Calculated properties

Within SCAN, chalcopyrite-type ZGP is found to have an elastic stiffness constant C$_{33}$ of 138 GPa, an elastic stiffness constant C$_{44}$ of 71.3 GPa and an elastic stiffness constant C$_{66}$ of 70.2 GPa.

Within revPBE, hematite (iron(III) oxide) is found to have a site-resolved spin magnetic moment of Fe of 3.40 μB. As measured, Fe2O3 (R-3c) has an ordered moment of 5 μB (α, corundum, for Fe).

indium(III) phosphide was studied in DFT (LDA) (remark: of the electrons alone, at long wavelengths), where its optical index n equals 3.41 and its birefringence Δn equals 0.000. As measured, InP (F-43m) has a refractive index of 3.41 (at the band-gap energy).

Within DFT (r2SCAN), γ(H)-Bi$_2$MoO$_6$ (crystal structure from r2SCAN with D4 dispersion) (remark: of the electrons alone, at long wavelengths) is found to have an optical index n of 2.26 and a birefringence Δn of 0.0283.

dithallium tritelluride in Cc was studied in revTPSS, where its calculated direct band gap equals 0.73 eV. When Tl2Te3 (C2/c) is measured, the band gap is 0.7 eV (single crystal, conductivity and Hall effect).

cadmium antimonide in Pbca was studied in PET-MAD (a learned potential that was trained on r2SCAN), at its own relaxed structure and not DFT's, where its formation energy equals -0.1 eV per atom. In experiments on CdSb (Pbca), the formation enthalpy is -14 kJ/mol, or -0.07 eV/atom (298 K, thermochemical tables).

delta-tungsten carbide was studied in PET-OMATPES (a learned potential that was trained on r2SCAN), at its own relaxed structure and not DFT's, where its mean atomic volume equals 10 Å^3/atom. Experimentally, it has a volume of 10.32 Å³/atom (diffraction).

ThCr2Si2-type BaPd$_2$As$_2$ was studied in rVV10, where its lattice parameter a equals 4.583 angstrom and its unit cell dimension c equals 10.620 angstrom. Measurements on BaPd2As2 (I4/mmm) find a = 4.489, c = 10.322 Å (ThCr2Si2-type tetragonal, single crystal, 300 K, powder X-ray diffraction).

Within G0W0 from HSE06, B1 strontium telluride (based on the r²SCAN-rVV10 crystal structure) is found to have a calculated energy gap of 3.4 eV. Experimentally, SrTe (Fm-3m) has a smallest direct gap of 3.6 eV (optical spectroscopy).

Within optB88-vdW, CaAl2Si2O7(OH)2·H2O in Cmcm is found to have a mean atomic volume of 9 Å^3/atom. Experiment gives CaAl2Si2O7(OH)2·H2O (Cmcm) a volume of 8.88 Å³/atom (295 K, diffraction).

TaFe$_2$ in P6$_3$/mmc was studied in AM05, where its formation energy equals -0.3 eV per atom. Experimentally, TaFe2 (P63/mmc) has a formation enthalpy of -57.8 kJ/mol.

CaMgSi in Pnma was studied in PBE0, where its formation energy equals -0.5 eV per atom.